Formula; Space group; System; Method; Remark; Volume [Å³/atom]; experimental value
FeNiF4; No. 65; -; GGA-PBEsol; -; 11.5; -
L21 MnCo2Ge; -; under 8 GPa; CHGNet 0.3.0 (machine-learned potential); -; 11.4; -
B2 LaMg; Pm-3m; -; MACE-MPA-0 (machine-learned potential); -; 31.2; volume 31.17 Å³/atom (diffraction)
TiWTe8; No. 89; ε_biax = -1.2% in the (001) plane; MACE-MPA-0 (machine-learned potential); -; 28.6; -
EuCuP2; Pnma; -; PBE+U; -; 19.3; -
Na2La2Ti3O10; I4/mmm; -; GGA-PBEsol; -; 12.3; volume 12.36 Å³/atom (diffraction)
Mn4P; No. 221; -; GGA-PBE; not the ground state; 16.0; -
HfRu2IrO8; C2/m; -; GGA-PBE; -; 11.3; -
Na2H2OTe; Pm; -3% uniaxial strain along [010]; MACE-MPA-0 (machine-learned potential); -; 18.4; -
AlN; Fm-3m; -1% uniaxial strain along [111]; SevenNet-l3i5 (machine-learned potential); -; 8.3; unstrained AlN (P63mc): volume 10.43 Å³/atom (diffraction)
chromous orthosilicate; No. 70; under uniaxial strain of -1.5% in the [001] direction; SevenNet-l3i5 (machine-learned potential); -; 11.5; unstrained Cr2SiO4 (Fddd): volume 10.89 Å³/atom (diffraction)
ZrNbO4; No. 115; ε_biax = -0.75% in the (001) plane; PET-MAD-S 1.6 (machine-learned potential); -; 10.7; -
ferroelectric sodium nitrite; -; under uniaxial strain of -0.8% in the [010] direction; CHGNet 0.3.0 (machine-learned potential); doubtful: it relaxed to a cell whose proportions differ from the given one's by over 8%; 14.0; unstrained NaNO2 (Imm2): volume 13.00 Å³/atom (30 K, diffraction)
protactinium mononitride; No. 194; -; GGA-PBEsol; -; 14.9; -
AgCu2Sb; F-43m; -; SCAN; -; 16.4; -
NaLiNbO2; P3m1; at 5 GPa; MACE-MPA-0 (machine-learned potential); -; 12.6; -